First-principles data

[DFT (PBEsol)] MgScAlO4 in R3m, external pressure of 8 GPa (remark: without LO-TO splitting): highest-frequency Γ mode without LO–TO splitting = 761 cm^-1 [observed: MgScAlO4 (alloy, R-3m) at ambient pressure: highest zone-centre phonon = 840 cm⁻¹ (polarised Raman scattering)]
[SevenNet-l3i5+D3(BJ) (machine-learned potential)] AgCuCl2 in P3m1, at the lattice parameters of AgCuBr2 (remark: without LO-TO splitting): highest-frequency Γ mode without LO–TO splitting = 206 cm^-1